Simulation summary

CSi7 (space group No. 6), -3% uniaxial strain parallel to [100] | DFT (r2SCAN) | longest center-to-vertex distance in the C coordination polyhedron: 2.088 angstrom | mean transverse normal strain: 0.439 %
CuO (space group No. 129) | DFT (LDA) | cell volume per atom: 11 Å³/atom [experiment: CuO (C2/c): volume = 10.13 Å³/atom (diffraction)]
GeN2OSi (space group No. 9) | DFT-PBE | shortest bond length from Si to its first coordination sphere: 1.647 angstrom | longest center-to-vertex distance in the Si coordination polyhedron: 1.749 angstrom
PdRb2Te2 (space group No. 71) | PET-OMat-S (machine-learned potential) (remark: without LO-TO splitting) | highest Γ-point phonon frequency: 188 cm⁻¹
AlB2-type B2Lu | DFT-PBEsol | lowest zone-center optical phonon frequency (negative if imaginary): 362.5 cm⁻¹
Mo3NbS7Se (space group No. 156), at 8 GPa | PBE+D3(BJ) | unit cell dimension a: 3.133 angstrom | lattice constant c: 22.72 angstrom | D_calc: 5.883 g/cc | avg. NN distance r_NN: 2.399 angstrom | shortest bond length from Se to its first coordination sphere: 2.500 angstrom | longest center-to-vertex distance in the Se coordination polyhedron: 2.500 angstrom
TiTa2NbC4 (space group Cm), -1.5% biaxial strain in the (010) plane | SevenNet-l3i5 (machine-learned potential) | cell volume per atom: 11 Å³/atom
Ba2O6TiZr (space group No. 123), +1% uniaxial strain parallel to [100] | DFT (r2SCAN) (remark: doubtful) | directional harmonic mean hole mass ⟨1/m_h*⟩⁻¹: 1.354 mₑ
Sc2SeTe2, sheet | DFT-PBEsol | E_vac − E_CBM: 5.1 eV
TiTa2Si6 (space group C222), -3% uniaxial strain along [010], other dimensions held | PET-MAD-S 1.6 (machine-learned potential) | strain energy per atom: 13.92 meV per atom | axial stress under uniaxial loading (tensile positive): -11.24 GPa
wurtzite BeSe | HSE06@PBE | theoretical minimum vertical band gap: 4.934 eV [experiment: BeSe (zincblende, F-43m): smallest direct gap = 5.5 eV (direct gap at zone centre)]
Co5CuRuTa (space group No. 25) | DFT-PBEsol | D_calc: 11.37 g/cc | avg. NN distance r_NN: 2.492 angstrom | unit cell dimension a: 3.604 angstrom | unit-cell edge length b: 3.617 angstrom | lattice constant c: 7.175 angstrom | mean bond length between the Cu site and its 12 nearest neighbours: 2.512 angstrom